Calculated properties

* rhombohedral ordered LiTa0.5Nb0.5O3 [R3], biaxial ε_∥ = +0.75%, (0001) plane: PBE lattice parameter along the a axis 5.226 angstrom, lattice parameter c 13.90 angstrom, volumetric mass density 5.816 g/cm^3, mean distance to the closest neighbouring atom 1.947 angstrom, shortest Nb–neighbor distance in the first coordination shell 1.904 angstrom, first-shell Nb bond distance (max.) 2.125 angstrom
* orthorhombic MoP2 [Cmc2_1]: r2SCAN lattice parameter along the a axis 3.163 angstrom, unit-cell parameter b 11.19 angstrom, lattice parameter c 4.999 angstrom, volumetric mass density 5.925 g/cm^3, mean distance to the closest neighbouring atom 2.263 angstrom, shortest Mo–neighbor distance in the first coordination shell 2.482 angstrom; vs observed: a = 3.13, b = 11.12 Å (single crystal, single-crystal X-ray diffraction, on the paper's own axes)
* Hf2N [P42/mnm], +2.4% biaxial strain in the (001) plane: PBEsol lattice parameter along the a axis 5.415 angstrom, lattice parameter c 3.184 angstrom, volumetric mass density 13.20 g/cm^3, mean distance to the closest neighbouring atom 2.226 angstrom, shortest Hf–neighbor distance in the first coordination shell 2.226 angstrom, first-shell Hf bond distance (max.) 2.273 angstrom
* orthorhombic ordered Cd0.5Hg0.5Cl0.75I1.25 [Pmm2], biaxial ε_∥ = +2%, (001) plane: PBE+D3(BJ) lattice parameter along the a axis 4.396 angstrom, unit-cell parameter b 4.475 angstrom, lattice parameter c 21.52 angstrom, volumetric mass density 5.360 g/cm^3, mean distance to the closest neighbouring atom 2.709 angstrom, shortest Cd–neighbor distance in the first coordination shell 2.528 angstrom
* tetragonal Fe [I4/mmm]: PBE lattice parameter along the a axis 2.417 angstrom, lattice parameter c 3.683 angstrom, volumetric mass density 8.618 g/cm^3, mean distance to the closest neighbouring atom 2.417 angstrom; vs observed: Fe (Im-3m): density 7870 kg/m³ (at STP)
* trigonal PtCuSn2 [P-3m1], biaxial ε_∥ = +2%, (0001) plane: LDA lattice parameter along the a axis 4.149 angstrom, lattice parameter c 5.112 angstrom, volumetric mass density 10.81 g/cm^3, mean distance to the closest neighbouring atom 2.634 angstrom, shortest Sn–neighbor distance in the first coordination shell 2.712 angstrom, first-shell Sn bond distance (max.) 2.718 angstrom
* rhombohedral NaCoAsO4 [R-3]: PBE+U lattice parameter along the a axis 5.075 angstrom, lattice parameter c 26.75 angstrom
* orthorhombic Pb2SbTaO6 [Pmm2], pressure: 1.5 GPa: PBE lattice parameter along the a axis 3.965 angstrom, unit-cell parameter b 8.052 angstrom, lattice parameter c 5.169 angstrom, volumetric mass density 8.182 g/cm^3, mean distance to the closest neighbouring atom 2.066 angstrom, ⟨d⟩ from the Sb site to its 5 NNs 2.218 angstrom
* Ba2MgIrO6 [Fm-3m]: PBE (remark: not the ground state) lattice parameter along the a axis 8.176 angstrom, volumetric mass density 7.136 g/cm^3, mean distance to the closest neighbouring atom 2.167 angstrom, shortest O–neighbor distance in the first coordination shell 1.967 angstrom, first-shell O bond distance (max.) 2.121 angstrom
* MgCdZn2O4 [P3m1], at 16 GPa: LDA lattice parameter along the a axis 3.151 angstrom, lattice parameter c 10.52 angstrom, volumetric mass density 6.084 g/cm^3, mean distance to the closest neighbouring atom 1.911 angstrom, shortest O–neighbor distance in the first coordination shell 1.868 angstrom, first-shell O bond distance (max.) 2.106 angstrom
* monoclinic Sn5O6 [P2_1/c]: rev-vdW-DF2 lattice parameter along the a axis 13.73 angstrom, unit-cell parameter b 4.914 angstrom, lattice parameter c 5.845 angstrom, volumetric mass density 5.810 g/cm^3, mean distance to the closest neighbouring atom 2.093 angstrom, conventional unit cell angle β 91.90 deg
* Ga3AlAs4 [P3m1], +0.75% uniaxial strain along [0001]: PBEsol lattice parameter along the a axis 4.006 angstrom, lattice parameter c 13.30 angstrom, volumetric mass density 4.813 g/cm^3, mean distance to the closest neighbouring atom 2.462 angstrom, shortest Al–neighbor distance in the first coordination shell 2.458 angstrom, first-shell Al bond distance (max.) 2.482 angstrom